Calculated properties

PBE0 run on hexagonal InS in P-6m2, No. 187, constrained to the InSe lattice finished: calculated minimum direct energy gap = 1.713 eV; vs experimental value: unstrained InS (orthorhombic, Pnnm): smallest direct gap 2.58 eV (single crystal, 10 K, optical absorption)
HSE06+D3(BJ) run on cubic Sr2HfSnO6 in Fm-3m, No. 225 finished: calculated minimum direct energy gap = 5.806 eV
SCAN run on rhombohedral LaGaO3 finished: calculated minimum direct energy gap = 4.522 eV; vs experimental value: LaGaO3 (orthorhombic perovskite, Pnma): band gap 4.4 eV
PBE0@PBE run on hexagonal W3MoS8 in P-6m2, No. 187, ε_biax = -1.5% in the (0001) plane finished: calculated minimum direct energy gap = 3.097 eV; vs experimental value: Mo0.25W0.75S2 (alloy, P63/mmc): optical gap 1.9 eV (1 layer, reflectance contrast at room temperature)
r2SCAN meta-GGA run on orthorhombic SiGe in Pmna, No. 53, ε_biax = -3% in the (001) plane finished: calculated minimum direct energy gap = 0.860 eV
rVV10 run on hexagonal LiNa2CuSe2 in P-6m2, No. 187, ε_biax = +1% in the (0001) plane finished: calculated minimum direct energy gap = 0.223 eV
HSEsol run on orthorhombic SrTiO3 in Amm2, No. 38 finished: calculated minimum direct energy gap = 3.667 eV; vs experimental value: SrTiO3 (perovskite, Pm-3m): smallest direct gap 3.75 eV (ellipsometry)
HSEsol run on pyrochlore Yb2Ti2O7, ε_biax = +4.5% in the (001) plane (remark: 4f levels left out) finished: calculated minimum direct energy gap = 3.554 eV